DFT results

Task: estimate the HSE result for ScHfGe₄ [No. 6].
Answer: mean density of states in a window of roughly ±0.4 eV centred on EF 0.246 states/eV per atom

Q: What does HSE give for HfW4VN6 [P3m1] (remark: not the ground state; doubtful)?
A: The mean density of states in a window of roughly ±0.4 eV centred on EF is 0.449 states/eV per atom.

Q: What does HSE give for TaNb2V2 [Cm]?
A: The mean density of states in a window of roughly ±0.4 eV centred on EF is 1.086 states/eV per atom, the highest zone-center phonon frequency of the computed cell is 227.7 cm-1 and the formation energy referenced to the I4/m phases of TaNb₄ and TaV₄ is 44.47 meV atom⁻¹.

Q: What does r2SCAN+SOC give for TiSi₄TaC₆ [No. 156] (+1.2% biaxial strain in the (10-10) plane) (remark: doubtful: the average over energy may be far from the value at the Fermi level itself, and can even change the other way)?
A: The mean density of states in a window of roughly ±0.4 eV centred on EF is 0.169 states/eV per atom.

Task: estimate the BEEF-vdW result for La₄SnGe₃ [No. 8].
Answer: mean density of states in a window of roughly ±0.4 eV centred on EF 0.833 states/eV per atom

Q: What does SOGGA give for CoPt₂Cu₃ [No. 63]?
A: The mean density of states in a window of roughly ±0.4 eV centred on EF is 0.886 states/eV per atom, the electron spin polarization in an energy window around EF is -42.91 %, the maximum spin magnetic moment on a single atom is 1.445 Bohr magnetons and the formation energy referenced to the P63/mmc phases of CoCu and PtCu is 20.78 meV atom⁻¹.

Q: What does rMS-RPBEl give for Sc₂Ru₃Sn [No. 12]?
A: The mean density of states in a window of roughly ±0.4 eV centred on EF is 0.770 states/eV per atom.

Q: What does HSE give for TiNiGe [No. 189]?
A: The mean density of states in a window of roughly ±0.4 eV centred on EF is 0.374 states/eV per atom, the modulus of rigidity (Hill average) is 85.42 GPa, the Young's modulus (Voigt–Reuss–Hill average) is 220.2 GPa, the elastic stiffness c11 is 263.8 GPa, the elastic stiffness c12 is 112.9 GPa and the elastic stiffness c13 is 139.2 GPa.

Task: estimate the r2SCAN+rVV10 result for TiV₂Co₆Sn₃ [No. 71] (at 16 GPa).
Answer: mean density of states in a window of roughly ±0.4 eV centred on EF 0.408 states/eV per atom, electron spin polarization in an energy window around EF 97.72 % and maximum spin magnetic moment on a single atom 1.172 Bohr magnetons

Q: What does LDA give for bcc indium?
A: The mean density of states in a window of roughly ±0.4 eV centred on EF is 0.442 states/eV per atom, the direction-averaged Drude plasma frequency is 10.82 eV and the ρ × λ (directional average) is 6.799 10⁻¹⁶ Ω m².
Experiment gives In (I4/mmm) a plasma energy of 10.9 eV (unrestricted Drude plus two-Lorentz fit).

Q: What does HSE give for Ba₂ZnCd₃Al₂Si₂ [No. 5]?
A: The mean density of states in a window of roughly ±0.4 eV centred on EF is 0.254 states/eV per atom.

Q: What does AM05 give for VZn₂Ga [No. 12]?
A: The mean density of states in a window of roughly ±0.4 eV centred on EF is 0.433 states/eV per atom.

Q: What does r²SCAN give for ZrTaC₂ [No. 99] (on the lattice of TiTaC2)?
A: The mean density of states in a window of roughly ±0.4 eV centred on EF is 0.237 states/eV per atom.

Q: What does r²SCAN give for Ta₄Au [No. 69]?
A: The mean density of states in a window of roughly ±0.4 eV centred on EF is 0.891 states/eV per atom.

Task: estimate the HISS+SOC result for HfZr₃STe₇ [No. 156].
Answer: mean density of states in a window of roughly ±0.4 eV centred on EF 0.161 states/eV per atom

Q: What does HSE give for Ta₂P₂TeSe [No. 5]?
A: The mean density of states in a window of roughly ±0.4 eV centred on EF is 0.298 states/eV per atom and the formation energy referenced to the Immm phases of TaPSe and TaPTe is 33.20 meV atom⁻¹.

Task: estimate the GGA-PBEsol result for Sn₃Ge₃Pb₂ [No. 160].
Answer: mean density of states in a window of roughly ±0.4 eV centred on EF 0.158 states/eV per atom

Q: What does vdW-DF3-opt1 give for Zr3V2NbN6 [P3m1]?
A: The mean density of states in a window of roughly ±0.4 eV centred on EF is 0.597 states/eV per atom.

Q: What does r²SCAN give for Mg4Zn3CdIn4 [P-43m]?
A: The mean density of states in a window of roughly ±0.4 eV centred on EF is 0.336 states/eV per atom, the highest zone-center phonon frequency of the computed cell is 216.9 cm-1 and the formation energy referenced to the F4̄3m phases of MgZnIn and MgCdIn is 1.743 meV atom⁻¹.

Q: What does GGA-PBEsol give for La4CuAu2Ge [Pmm2]?
A: The mean density of states in a window of roughly ±0.4 eV centred on EF is 0.974 states/eV per atom, the modulus of rigidity (Hill average) is 15.13 GPa, the Young's modulus (Voigt–Reuss–Hill average) is 42.13 GPa, the highest zone-center phonon frequency of the computed cell is 152.0 cm-1, the formation energy referenced to the Pmm2 phases of La₄Au₃Ge and La₄Cu₃Ge is 4.488 meV atom⁻¹ and the VRH Poisson's ratio is 0.392.

Task: estimate the rVV10 result for Hf₂PtSeS₃Te₂ [No. 8].
Answer: mean density of states in a window of roughly ±0.4 eV centred on EF 0.349 states/eV per atom and formation energy referenced to the Cm phases of Hf₂PtSe₄Te₂ and Hf₂PtS₄Te₂ 6.159 meV atom⁻¹

Q: What does MS0 give for Ti2Nb2Ru [R-3m]?
A: The mean density of states in a window of roughly ±0.4 eV centred on EF is 1.046 states/eV per atom.

Q: What does LDA give for CoPb2 [I4/mcm]?
A: The mean density of states in a window of roughly ±0.4 eV centred on EF is 0.837 states/eV per atom, the modulus of rigidity (Hill average) is 40.46 GPa, the Young's modulus (Voigt–Reuss–Hill average) is 106.5 GPa, the elastic stiffness c11 is 175.4 GPa, the elastic stiffness c12 is 52.32 GPa and the elastic stiffness c13 is 62.90 GPa.

Task: estimate the GGA-PBEsol result for YMn₂Al₂C [No. 123].
Answer: mean density of states in a window of roughly ±0.4 eV centred on EF 0.540 states/eV per atom, electron spin polarization in an energy window around EF -14.04 % and maximum spin magnetic moment on a single atom 0.948 Bohr magnetons

Task: estimate the LDA result for CrGe₂ [No. 69].
Answer: mean density of states in a window of roughly ±0.4 eV centred on EF 0.381 states/eV per atom and highest zone-center phonon frequency of the computed cell 297.9 cm-1

Task: estimate the mBEEF result for pyrite-type platinum diantimonide [No. 205].
Answer: mean density of states in a window of roughly ±0.4 eV centred on EF 0.147 states/eV per atom

Task: estimate the HSE result for BaIrCoB₂ [No. 119].
Answer: mean density of states in a window of roughly ±0.4 eV centred on EF 0.173 states/eV per atom and highest zone-center phonon frequency of the computed cell 824.1 cm-1

Task: estimate the LDA result for V₂W [No. 164].
Answer: mean density of states in a window of roughly ±0.4 eV centred on EF 1.187 states/eV per atom

Task: estimate the r²SCAN result for MoWCo₆ [No. 65].
Answer: mean density of states in a window of roughly ±0.4 eV centred on EF 0.783 states/eV per atom, electron spin polarization in an energy window around EF -27.83 % and maximum spin magnetic moment on a single atom 1.486 Bohr magnetons

Task: estimate the optB88-vdW result for Si₃C₂Sn [No. 8].
Answer: mean density of states in a window of roughly ±0.4 eV centred on EF 0.090 states/eV per atom

Task: estimate the optB88-vdW result for Co₃NiSi₈ [No. 221] (+4.5% biaxial strain in the (110) plane, other dimensions held).
Answer: mean density of states in a window of roughly ±0.4 eV centred on EF 0.366 states/eV per atom, elastic strain energy 52.35 meV atom⁻¹ and mean in-plane stress σ∥ (positive = tensile) 12.24 GPa

Task: estimate the HSE result for Zr₆Ti₄CuAg [No. 139].
Answer: mean density of states in a window of roughly ±0.4 eV centred on EF 0.823 states/eV per atom, highest zone-center phonon frequency of the computed cell 233.3 cm-1 and formation energy referenced to the P4/mmm phases of Zr₃Ti₂Ag and Zr₃Ti₂Cu 10.26 meV atom⁻¹